Simulation summary

r2SCAN meta-GGA gives Mn3TeO6 (space group R-3, rhombohedral) ((11-20) plane strained biaxially by -0.75%) (remark: not the ground state) a unit-cell edge length c of 10.59 angstrom, a mass per unit volume of 5.374 g/cm^3, a mean nearest-neighbour distance of 1.978 angstrom, a d_min(Mn–first shell) of 2.085 angstrom, a longest Mn bond length in the first coordination shell of 2.377 angstrom and an out-of-plane strain normal to (11-20) of 0.707 %. As measured, unstrained Mn3TeO6 (Mg3TeO6 type, R-3) has a density of 5.31 g/cm³ (X-ray density). As measured, unstrained Mn3TeO6 (rhombohedral, R-3) has a = 8.867, c = 10.673 Å (ceramic, hexagonal setting, diffraction).

PBE+D3(BJ) gives TaMo3S6Se2 (space group Pm, monoclinic) ((001) plane strained biaxially by +1%) an E(ε) − E(0) of 2.608 meV/atom and a ⟨σ∥⟩ (tension positive) of 2.449 GPa.

SevenNet-0 (machine-learned potential) gives NbAg (space group P-6m2, hexagonal) a formation energy from the elements of 0.27 eV atom⁻¹.

r2SCAN meta-GGA gives anatase HfO2 (space group I4_1/amd, tetragonal) a lowest q = 0 optical phonon frequency ν_opt (minus sign if imaginary) of 120.6 1/cm.

MACE-MPA-0+D3(BJ) (machine-learned potential) gives InN a formation energy from the elements of -0.05 eV atom⁻¹. In experiments on InN (P63mc), the formation enthalpy is -4.8 kcal/mol (298 K).

r2SCAN meta-GGA gives SiGe (space group R3m) (+1% biaxial strain in the (11-20) plane, other dimensions held) a direction-averaged hole mass mh (harmonic mean) of 0.139 m0.

MACE-MPA-0 (machine-learned potential) gives ordered Hf0.25Zr0.75SO (space group Cmmm, orthorhombic) a cell volume per atom of 17.3 Å³/atom.

MACE-MPA-0 (machine-learned potential) predicts that ordered TaMoSe0.5Te3.5 (space group Pm, monoclinic) (remark: doubtful: it includes the strain energy of another functional's geometry) has a formation energy from the elements of -0.39 eV atom⁻¹.

DFT (PBE) gives NbZr3Si2Ge2 (space group Pm) a DOS near EF (about ±0.2 eV) of 0.433 states/eV per atom.

DFT-LDA gives Sc6InN7 (space group Immm, orthorhombic) (at 12 gigapascals) a longest N bond length in the first coordination shell of 2.263 angstrom and a relative volume variation of -4.753 %.

DFT (PBEsol) gives ScN (space group P6_3mc, hexagonal) (lattice fixed to that of GaN) a mean nearest-neighbour distance of 1.940 angstrom and a mean distance d_avg of the 4 nearest atoms from the Sc site of 1.948 angstrom.

GFN1-xTB (tight binding) predicts that Pb3SnTe4 (space group P4/mmm, tetragonal) has a C44 of 16.76 GPa, a Poisson's ratio from the Hill-averaged bulk and shear moduli of 0.278, a longitudinal acoustic velocity (polycrystalline average) of 4.339 km/s, a shear sound speed (polycrystalline) of 2.407 km/s and an elastic Debye temperature θD of 260.1 K.

r2SCAN meta-GGA gives NiIrCl6 (space group C2) a net magnetization of 0.12 μB per atom.

DFT-LDA predicts that IrRhNiAl3 (space group P3m1) has a formation energy from the elements of -0.86 eV atom⁻¹.

DFT (PBE) gives stannite Cu2MnSnS4 (space group I-42m, tetragonal) a DOS near EF (about ±0.2 eV) of 0.116 states/eV per atom, a spin polarization around the Fermi energy of 18.31 % and a largest local magnetic moment (spin contribution) of 4.115 Bohr magnetons. In the lab, Cu2MnSnS4 (I-42m) shows an ordered moment of 4.28 μB (single crystal, for Mn, 2 K, single-crystal neutron diffraction).

rVV10 predicts that PdTe2 (space group Pbca, orthorhombic) (remark: doubtful) has a unit-cell edge length c of 6.769 angstrom.

DFT (PBEsol) predicts that Hf4CP4 (space group I4/mmm, tetragonal) ((001) plane strained biaxially by -3.6%) has an out-of-plane strain normal to (001) of 4.458 %.

vdW-DF-C09 predicts that 4H-ZnS (space group P6_3mc, hexagonal) has a cell volume per atom of 19.8 Å³/atom. In the lab, it shows a volume of 19.81 Å³/atom (4-layer polytype, diffraction).

DFT (PBE) gives ordered Ta0.5Nb0.5C (space group R-3m, rhombohedral) ((0001) plane strained biaxially by +1.2%) a DOS near EF (about ±0.2 eV) of 0.356 states/eV per atom, an average Fermi velocity of 7.129 10⁵ m/s, an E(ε) − E(0) of 5.903 meV/atom and a ⟨σ∥⟩ (tension positive) of 6.937 GPa.

MS2 predicts that HfTiNbN3 (space group P-3m1, trigonal) (P-3m1 ordering, 33% unlike pairs) (remark: doubtful: it includes the strain energy of another functional's geometry) has a formation energy from the elements of -1.59 eV atom⁻¹.

DFT (PBE) predicts that Pt3NiSi4 (space group Pmc2_1, orthorhombic) ((001) plane strained biaxially by +0.75%) has a DOS near EF (about ±0.4 eV) of 0.289 states/eV per atom and a ⟨σ∥⟩ (tension positive) of 1.832 GPa.

LDA+SOC gives AgZn (space group P4/mmm, tetragonal) a calculated electronic band gap of 0.00 eV. In experiments on AgZn (phase not stated), the band gap is 0 eV (metallic, no gap).

WC gives LuNi5 (space group P6/mmm, hexagonal) a net magnetization of 0.25 μB per atom.

r2SCAN meta-GGA gives Zr2NO (space group R-3m, rhombohedral) a DOS near EF (about ±0.2 eV) of 0.368 states/eV per atom and an average Fermi velocity of 7.378 10⁵ m/s.